Calculated properties

Calculations on CaLa2C (No. 164) with GGA-PBEsol yield a theoretical E_g of 0.00 eV.
With r²SCAN+U, we obtain for Ni2InNbO6 (R3) a D_calc of 6.31 g/cc and an energy above the convex hull of competing phases of 43 meV per atom.
With r2SCAN meta-GGA, we obtain for Sr5Ta4O15 (No. 164) a theoretical E_g of 3.56 eV. Experiment gives it a band gap of 4.75 eV (hexagonal, powder).
Calculations on half-Heusler VRuSb (F-43m) with r²SCAN+rVV10 yield a bulk modulus B_0 of 181 GPa.
With revTPSS, we obtain for nickel (No. 225) a maximum local moment m_max of 0.69 μ_B, a saturation magnetization of 0.74 T, a spin polarization ratio at the Fermi energy (absolute value) of 76 % and an energy by which FM order is favored over the best competing order of 63 meV per magnetic atom. Experimentally, it has an ordered moment of 0.6 μB (for Ni, reduced to saturation at 0 K) and a saturation magnetisation of 0.609 T (300 K).
Calculations on Ti4Fe (No. 87) with r²SCAN+rVV10 yield a maximum local moment m_max of 1.05 μ_B, a saturation magnetization of 0.10 T, a spin polarization ratio at the Fermi energy (absolute value) of 1 % and an energy by which FM order is favored over the best competing order of 6 meV per magnetic atom.
With r²SCAN+rVV10, we obtain for Ba4LaO5 (I4) a transparency bandwidth above the lowest plasmon energy of 2.58 eV, a bandwidth of hyperbolic dispersion of 0.00 eV, a chroma C* of 18, a L* colour parameter of 24, a color coordinate a* of -9 and a b* of -15.
With r2SCAN meta-GGA, we obtain for Be2SnGeSb4 (No. 82) an average volume per atom of 26.8 Å3/atom.
Calculations on Ba2NiSi3 (P-62m) with GGA-PBEsol yield a ρ(300 K) of 62.8 uOhm cm.
With r²SCAN, for the best-conducting or the mean polarisation, we obtain for HoIrSi3 (No. 107) (remark: above a zero of ε1 at 0.69 eV that is too damped to count) a lowest plasmon excitation energy (polarization-averaged or polarized along the best-conducting direction) of 18.98 eV.
With r2SCAN meta-GGA, we obtain for PaSc3Os4 (No. 123) a shear modulus G of 75 GPa and a Young's modulus of 199 GPa.
With r²SCAN with independent particles and HSE06's gap, at long wavelengths, we obtain for Hg2CdTe2S (No. 36) an IPA birefringence Δn(0) in the static limit of 0.035 and a long-wavelength refractive index (IPA) of 2.98.
With r2SCAN meta-GGA, we obtain for roterbärite (BiCuPdSe3) an average volume per atom of 23.1 Å3/atom. Experimentally, BiCuPdSe3 (P212121) has a volume of 22.66 Å³/atom (diffraction).
With harmonic phonons in HSE06 (with PBEsol+U's Born charges), we obtain for SnV2O6 (P-31m) a HSE06 rms displacement of O along one axis at 298 K of 0.067 Å and an O-projected mean phonon frequency ⟨ω⟩ from HSE06 of 475 cm⁻¹.
Calculations on Al2Ti7O15 (No. 12) with r²SCAN, with independent particles yield a k_film(193 nm) of 0.83, a thin-film refractive index (n) at λ = 193 nm of 2.06 and a thickness for OD 3 at 193 nm of 126 nm.
With r²SCAN+rVV10, we obtain for scrutinyite-type stannic oxide a highest principal lattice thermal conductivity (LTC) at 300 K from an r2SCAN phonon BTE calculation of 31.80 W/(m·K).
With r²SCANh, we obtain for BaBi2O6 (No. 162) an ε(0) of 11.0.
With r²SCANh, we obtain for Ag3Cu3P2S8 (No. 1) a magnetic moment of 0.00 μ_B/atom.
With r2SCAN meta-GGA, we obtain for a (001) slab of LiAgO (No. 139) a γ_surf of 0.54 J/m2.
With Boltzmann equation in PET-OMAD, on a structure that the potential relaxed and DFT didn't, we obtain for Ag2InGaSe4 (No. 82) (temperature: 300) a κ_C/(κ_P + κ_C) at 300 K (phonon BTE, ML potential) of 11.36 %, a proportion of heat-carrying phonon scattering due to 4-phonon interactions at 300 K (Peierls-Boltzmann equation, machine-learning force field) of 34.6 %, a phonon mean free path at which the normalized cumulative κ_L reaches 0.5 (BTE with an MLFF, T = 300 K) of 33.4 nm, a κ_L along a at 300 K (MLIP, BTE) of 0.98 W/(m·K), a b-axis lattice thermal conductivity at 300 K (machine-learned interatomic potential, phonon BTE) of 0.98 W/(m·K) and a phonon thermal conductivity along the c axis at 300 K from the BTE with an ML potential of 0.87 W/(m·K).
Calculations on CrCo3As4 (No. 6) with r2SCAN meta-GGA yield an average volume per atom of 14.1 Å3/atom.
Calculations on SmPdSb2 (No. 129) with r2SCAN meta-GGA yield a D_calc of 8.54 g/cc, an energy above the convex hull of competing phases of 37 meV per atom and a density of states at the Fermi level of 0.58 per eV per atom.
With r2SCAN meta-GGA, we obtain for ZnAl4As4Se (R3m) a D_calc of 4.01 g/cc, an energy above the convex hull of competing phases of 4 meV per atom and an atomisation energy per atom of 3.65 eV/atom.
With r2SCAN meta-GGA, we obtain for LaCoN3 (No. 99) (no spin) an average volume per atom of 12.0 Å3/atom.